First-principles data

RPBE+D3 gives AlGa₃O₆ (Cm, #8) a mean electron mass of 0.27 m_e. DFT-PBEsol gives TiHfSr₂O₆ (Pmm2, #25) a mean electron mass of 1.50 m_e. DFT (LDA) gives ZrHfGe₂O₈ (Cmm2, #35) a mean electron mass of 0.45 m_e. DFT-PBE predicts that InSc₃N₄ (Cmmm, #65) has a mean electron mass of 0.30 m_e. mBJ predicts that Al₂GaScN₄ (Pm, #6) (+1.6% biaxial strain parallel to (001), zero out-of-plane strain) has a mean electron mass of 0.36 m_e. GFN1-xTB (tight binding) gives a nanosheet of Mo₂S₃Se (isotropic in-plane strain of +2%) a mean electron mass of 0.53 m_e. DFT-PBEsol gives AlLuSc₂O₆ (P6̄m2, #187) (external pressure of 1.5 GPa) a mean electron mass of 0.59 m_e. DFT-PBE gives RbKPtI6 (F-43m) (+1.5% uniaxial strain along [111]) (remark: doubtful: the gap is so narrow that the bands may be inverted) a mean electron mass of 0.30 m_e. PBE+D3(BJ) predicts that Sc₄Bi₂SeTe₈ (Cm, #8) (remark: doubtful) has a mean electron mass of 0.43 m_e. PBE+D3(BJ) gives SnZnO2 (P4mm) (remark: doubtful) a mean electron mass of 0.32 m_e. DFT-PBE gives ZrLaNO₂ (Pmma, #51) a mean electron mass of 0.55 m_e. PBE+D3 predicts that In2Ga3P5 (C2) has a mean electron mass of 0.08 m_e. DFT-PBE gives ZnCd₂S₃ (C2, #5) (+2% biaxial strain parallel to (001), zero out-of-plane strain) a mean electron mass of 0.13 m_e. DFT-PBE gives In3AlO6 (R3) a mean electron mass of 0.19 m_e. MS2 predicts that cubic strontium tin oxide (external pressure of 2.5 GPa) has a mean electron mass of 0.21 m_e. AM05 predicts that InScN₂ (P3m1, #156) has a mean electron mass of 0.21 m_e. DFT-PBE predicts that α-tungstia (P4/ncc, #130) ((100) plane strained biaxially by +3%) (remark: doubtful) has a mean electron mass of 0.25 m_e. In the lab, unstrained WO3 (P21/c) shows an electron mass of 0.9 m_e (298 K, approximate value). DFT-PBEsol predicts that ZnNa₂Br₄ (Pnma, #62) has a mean electron mass of 0.35 m_e. DFT-PBE gives Sr2ZrTiO6 (I4/m) (+3% biaxial strain in the (110) plane, other dimensions held) (remark: doubtful) a mean electron mass of 0.84 m_e. DFT-PBEsol predicts that Sn₂ZnHgO₆ (R3, #146) has a mean electron mass of 0.12 m_e. DFT-PBE gives In₂ScYN₄ (Cm, #8) (under +1.5% shear between [001] and [010]) a mean electron mass of 0.15 m_e. GLLB-SC predicts that SnTiCa₂O₆ (P4/mmm, #123) (remark: doubtful) has a mean electron mass of 0.85 m_e. DFT-PBE gives Al₄P₃As (Amm2, #38) ((001) plane strained biaxially by -1%) a mean electron mass of 0.31 m_e. DFT-r2SCAN predicts that Al₄InSb₅ (R3m, #160) (external pressure of 2 GPa) (remark: doubtful: two programs disagree under PBEsol) has a mean electron mass of 0.31 m_e. DFT-PBEsol predicts that GaAlSc₄N₆ (P4/nmm, #129) (+1.5% biaxial strain parallel to (100), zero out-of-plane strain) (remark: doubtful: the gap is so narrow that the bands may be inverted) has a mean electron mass of 0.22 m_e. DFT (LDA) gives Cu2O (Pn-3m) (+2.4% biaxial strain in the (001) plane) a mean electron mass of 0.95 m_e. In the lab, unstrained Cu2O (cuprite, Pn-3m) shows an electron mass of 1 m_e (single crystal, 1.2 K, magneto-absorption up to 32 T with exciton level fit). BLYP gives GeSnO₄ (F4̄3m, #216) a mean electron mass of 0.28 m_e. DFT-PBE predicts that Sn₂PbBaO₆ (P4/mmm, #123) ([110] axis strained by -3%, remaining dimensions unchanged) has a mean electron mass of 0.22 m_e. DFT-PBE gives Ti₂ZrBa₃O₉ (P3̄m1, #164) (under +4.5% shear between [0001] and [11̄00]) a mean electron mass of 0.62 m_e. revTPSS gives NbRb₃O₈ (I4̄2m, #121) a mean electron mass of 2.25 m_e. DFT-PBE predicts that Zn₅PbS₆ (P3m1, #156) (at the lattice parameters of HgZn₅S₆) has a mean electron mass of 0.76 m_e. DFT-r2SCAN predicts that GaInO₃ (Cm, #8) ([010] axis strained uniaxially by +2%) has a mean electron mass of 0.21 m_e.